First-principles data

CsBaSb (space group P63/mmc)
functional: PBEsol
mean atomic volume: 40.1 Å³ per atom

Al2AsP (space group P-6m2), 1 + 1 superlattice
functional: GFN1-xTB (tight binding)
mean atomic volume: 17.0 Å³ per atom

NiAs-type aluminium phosphide (space group P63/mmc)
functional: HSE06
mean atomic volume: 15.9 Å³ per atom

FeRuN4 (space group P2/m), 1 + 1 superlattice
functional: WC
mean atomic volume: 8.3 Å³ per atom

Au2ZnGeTe4 (space group I-4)
functional: PET-OMat-S (machine-learned potential)
mean atomic volume: 31.0 Å³ per atom

CdCN2 (cadmium cyanamide) (space group R-3m)
functional: PET-MAD-S 1.6 (machine-learned potential)
mean atomic volume: 13.2 Å³ per atom
observed: volume = 13.10 Å³/atom (diffraction)

Mn2CoIrPt4 (space group P4/mmm), 2 + 2 superlattice
functional: PET-OMat-S (machine-learned potential)
remark: not the ground state
mean atomic volume: 14.2 Å³ per atom

tetragonal scheelite bismuth orthovanadate
functional: r2SCAN
mean atomic volume: 12.7 Å³ per atom
observed: BiVO4 (Pbcn): volume = 13.51 Å³/atom (diffraction)

MnRh (space group Pm-3m)
functional: SCAN+rVV10
mean atomic volume: 13.6 Å³ per atom
observed: volume = 14.20 Å³/atom (diffraction)

Sc4CuAuZnAl (space group R3m), 1 + 1 superlattice
functional: HISS
mean atomic volume: 18.9 Å³ per atom

ScTiAu2 (space group Pmm2), 3 + 3 superlattice
functional: SevenNet-l3i5 (machine-learned potential)
mean atomic volume: 18.7 Å³ per atom

RhGe (rhodium germanide) (space group Pnma)
functional: PBEsol
mean atomic volume: 14.8 Å³ per atom
observed: volume = 15.01 Å³/atom (diffraction)

Ir2TeSeF2 (space group P3m1), 1 + 1 superlattice
functional: r2SCAN+D3(BJ)
mean atomic volume: 17.5 Å³ per atom

ZnHgAs2P2 (space group R3m), 2 + 2 superlattice
functional: MACE-MPA-0 (machine-learned potential)
remark: doubtful: it relaxed to a cell whose proportions differ from the given one's by over 8%
mean atomic volume: 23.3 Å³ per atom

Pd4Al3Ga3 (space group P2/c), 2 + 2 superlattice
functional: PET-OMat-S (machine-learned potential)
mean atomic volume: 16.6 Å³ per atom

Zr3In (space group Pm-3n)
functional: r2SCAN
mean atomic volume: 22.5 Å³ per atom
observed: Zr3In (Pm-3m): volume = 22.18 Å³/atom (diffraction)